Calculated properties

4H-SiC (space group P63mc) was studied in hybrid DFT (HSE06), where its computed energy band gap equals 3.1 eV. As measured, SiC (P63mc) has a band gap of 3.2 eV (4H, 300 K).
Sr4GeSiB4O14 (space group P1, No. 1) was studied in G0W0 with spin-orbit coupling, where its computed energy band gap equals 7.8 eV.
Within hybrid DFT (HSE06), SiB2O5 (space group Pbam, No. 55) is found to have a computed energy band gap of 8.4 eV.
KAsP2O7 (space group P-1, No. 2) was studied in hybrid DFT (HSE06), where its computed energy band gap equals 6.2 eV.
CdTe2 (space group Pnnm, No. 58) was studied in r2SCAN+rVV10, where its computed energy band gap equals 0.1 eV. In the lab, CdTe2 (Pa-3) shows a band gap of 1.08 eV (film, indirect gap).
NaHg2InTe4 (space group I-4, No. 82) was studied in DFT (r2SCAN), where its computed energy band gap equals 0.5 eV.
Within r2SCANh, Cs2Hf2Ge3Ta2O16 (space group Cmm2) is found to have a computed energy band gap of 5.9 eV.
Cu4MgZnGe2O8 (space group P2/m, No. 10) was studied in DFT (PBEsol), where its computed energy band gap equals 0.8 eV.
HgP2 (space group Pna21) was studied in hybrid DFT (HSE06), where its computed energy band gap equals 1.9 eV.
AgHg2AlSe4 (space group I-42m, No. 121) was studied in HSE06+D3, where its computed energy band gap equals 1.1 eV.
CdAlAsTe (space group R3m, No. 160) was studied in hybrid DFT (HSE06), where its computed energy band gap equals 1.1 eV.
Ac2Ge2O7 (space group P21/c, No. 14) was studied in DD-RSH-CAM with spin-orbit coupling, where its computed energy band gap equals 7.3 eV.
Within hybrid DFT (HSE06), AgBiO2 (space group Aem2, No. 39) is found to have a computed energy band gap of 1.9 eV.
WTe7O24 (space group R-3, No. 148) was studied in hybrid DFT (HSE06), where its computed energy band gap equals 3.0 eV.
Within DFT (r2SCAN), Na2PtH4 (space group I4/mmm) is found to have a computed energy band gap of 2.6 eV.
Within hybrid DFT (HSE06), MgCdZnP2 (space group P3m1, No. 156) is found to have a computed energy band gap of 1.4 eV.
Within DFT (r2SCAN), ZrNH (space group P-62m, No. 189) is found to have a computed energy band gap of 1.4 eV.
LaCuAs2 (space group P4/nmm, No. 129) was studied in DFT (r2SCAN), where its computed energy band gap equals 0.0 eV.
Within DFT (PBEsol), Ir2GaGe (space group Pmn21, No. 31) is found to have a computed energy band gap of 0.0 eV.
Within hybrid DFT (HSE06), La2MgSiO6 (space group R-3, No. 148) is found to have a computed energy band gap of 5.6 eV.
Within r2SCAN+D4, SeOF2 (space group Pca21) is found to have a computed energy band gap of 4.5 eV.
Li2CaSnS4 (space group I-42m, No. 121) was studied in r2SCAN+rVV10, where its computed energy band gap equals 2.9 eV.
Within hybrid DFT (HSE06), GaSnSbO6 (space group P42nm) is found to have a computed energy band gap of 3.0 eV.
Within DFT (r2SCAN), YZrNbB6 (space group P6mm) is found to have a computed energy band gap of 0.0 eV.